First-principles data

Crystal	Space group	Case	expt.	Method	Remark	Calculated band-gap energy [eV]
lithium bismuth chloride LiBiCl4	C2/m	sheet, 2-layer stack	-	hybrid DFT (HSE06)	-	3.80
ordered Ta0.5Nb0.5P	Pc	(010) surface, 18.7 Å thick film	-	RPBE	-	0.00
In5N2P3	R3m	(11-20) surface, 7.8 Å thick film	-	DFT (PBEsol)	-	0.70
Ce2Cu3Zn intermetallic	Cm	-	-	DFT (PBEsol)	-	0.00
Ti4TaNbRu6	Amm2	-	-	DFT (PBEsol)	-	0.00
tantalum oxide Ta2O5	Cmmm	(010) surface, 19.5 Å thick film	bulk Ta2O5 (Amm2): band gap 4.0 eV (powder, diffuse reflectance)	HSE06@PBE	-	2.83
CaMnFeP2	I-4m2	(100) surface, 5.7 Å film	-	DFT (PBE)	doubtful	0.00
ordered W1.5Mo0.5Ru	Amm2	-	-	revPBE	-	0.00
cadmium zinc selenide CdZn2Se3	P3m1	(11-20) surface, 4.2 Å thick film	-	DFT (PBE)	-	2.16
NaI	Fm-3m	(001) surface, 12.8 Å film	bulk NaI (Fm-3m): band gap 5.9 eV (at an uncertain temperature)	DFT (PBE)	-	3.70
yttrium oxide Y2O3	R-3c	-	Y2O3 (Ia-3): band gap 5.6 eV (approximate value)	GLLB-SC	-	8.16
barium zirconium tin oxide Ba3ZrSn2O9	P-3m1	-	-	hybrid DFT (HSE06)	-	4.58
Mg3Bi	Pm-3m	(111) surface, 10.5 Å film	-	PBE+D3(BJ)	-	0.00
ordered Ga0.25Al0.75As0.25Sb0.75	R3m	(11-20) surface, 6.5 Å thick film	-	r2SCAN+rVV10	-	0.30
ordered Ge0.25Si0.75	Pmn2_1	(100) surface, 3.9 Å film with H-terminated surfaces	-	HSE06@PBE	-	2.83
InGaPAs	Cm	(010) surface, 8.1 Å film	-	HSE06@PBE	-	1.76
SiO2	I4_1/amd	(100) surface, 5.3 Å thick film	bulk SiO2 (phase not stated): band gap 9.0 eV (indirect)	DFT (PBE)	-	3.89
ordered Mg0.5Zn0.5Br2	C2/m	sheet, number of layers: 1	-	GLLB-SC	-	5.47
Y2HfSiO7	Cm	(010) surface, 13.8 Å thick film	-	DFT (PBE)	-	3.90
BiSbSTe2	R3m	-	-	hybrid DFT (HSE06)	-	0.81
MgZnTe2	P3m1	(11-20) surface, 8.9 Å film	-	PBE0@PBE	-	3.63
ordered Sc0.5In0.5N	Pmmn	-	-	GW (G₀W₀@PBE)	-	2.62
gallium aluminum arsenide Ga2AlAs3	Imm2	(010) surface, 18.1 Å thick film	-	HSE06@PBE	-	1.50
ordered Mg0.5Zn0.5Ge0.5Si0.5N2	P1	-	-	HSE06@PBE	-	4.43
SC16 AlAs	-	(001) surface, 10.4 Å thick film	bulk AlAs (F-43m): band gap 2.15 eV (300 K)	HSE06@PBE	-	1.90
rock-salt ZnO	Fm-3m	-	ZnO (wurtzite, P63mc): band gap 3.37 eV (bulk)	GW (G₀W₀@PBE)	-	2.40
alpha-Ge	-	-	-	HSEsol	doubtful: the result may owe much to the strain of another method's geometry	0.23
barium titanium tin oxide Ba4Ti3SnO12	R3m	-	-	DFT (PBEsol)	-	2.80
vacancy-ordered double perovskite Rb2SnBr6	-	(111) surface, 6.1 Å thick film	-	PBE0@PBE	-	3.61
ordered InSe0.5S0.5	P3m1	sheet, number of layers: 1	-	r2SCAN+D3(BJ)	-	2.20
NaAsF6	-	(001) film, approximately 8 Å thick, indexed in the unit cell of the ordered structure	-	hybrid DFT (HSE06)	-	7.72
FeCo2 intermetallic	P-3m1	(0001) surface, 6.1 Å thick film	-	PBE+D2	-	0.00